[mTASK] AlRh2W in #123, (100)-plane biaxial strain: +1%: DOS within ~0.2 eV of EF = 0.256 states/eV per atom, Fermi-surface average of vF = 7.155 10⁵ m/s
[PET-OMat-S+D3(BJ) (machine-learned potential)] Hg3Cd5S8 in #156, (11-20)-plane biaxial strain: -1.6%: E_strained − E_unstrained = 2.933 meV atom⁻¹, direction-averaged in-plane stress σip (positive for tension) = -1.122 GPa
[DFT (LDA)] Zr3Ga2 in P4/mbm: DOS within ~0.2 eV of EF = 1.023 states/eV per atom
[DFT-PBEsol] Cu3AgRh2 in #123: polycrystalline transverse sound velocity = 2.242 km/s, Debye temperature from elastic constants = 319.5 K
[DFT-r2SCAN] Ni4W3NbGe4 in #6: volume = 13.6 A^3/atom
[rVV10] MnTaSe5 in #11, uniaxially strained by +1.5% along [010] (remark: not the ground state): longest Se–neighbour distance in the first coordination sphere = 2.807 Å, mean ε_trans = -0.351 %
[DFT-r2SCAN] Ti2VNi3 in R-3m, +1% uniaxial strain along [1-100]: a = 4.858 Å, c = 11.47 Å, crystallographic density Dx = 6.898 g/cm3, average distance from each atom to its closest neighbor = 2.486 Å, shortest Ni–neighbor distance in the first coordination shell = 2.368 Å, longest Ni–neighbour distance in the first coordination sphere = 2.429 Å
[r2SCAN+D3(BJ)] germanium(IV) chloride in #121, 6 GPa: electron effective mass m* = 0.89 m0
[SCAN+rVV10] zirconium(IV) sulfide in #186 (remark: doubtful: the result may have an error that comes from the set-up or the analysis): electron effective mass m* = 0.78 m0
[PET-OMAD-S (machine-learned potential)] NiAs-type zirconium monotelluride: volume = 23.3 A^3/atom; vs experiment: volume 22.49 Å³/atom (diffraction)
[DFT-r2SCAN] Ir2Au3PtFe2 in #47: DOS within ~0.2 eV of EF = 0.689 states/eV per atom, spin polarization P close to the Fermi level = -51.91 %, maximum site-projected spin moment = 3.467 Bohr magnetons
[MVS] strontium yttrium ruthenate in #123: maximum site-projected spin moment = 2.099 Bohr magnetons; vs experiment: Sr2YRuO6 (P21/c): ordered moment 1.96 μB (powder, for Ru, neutron diffraction)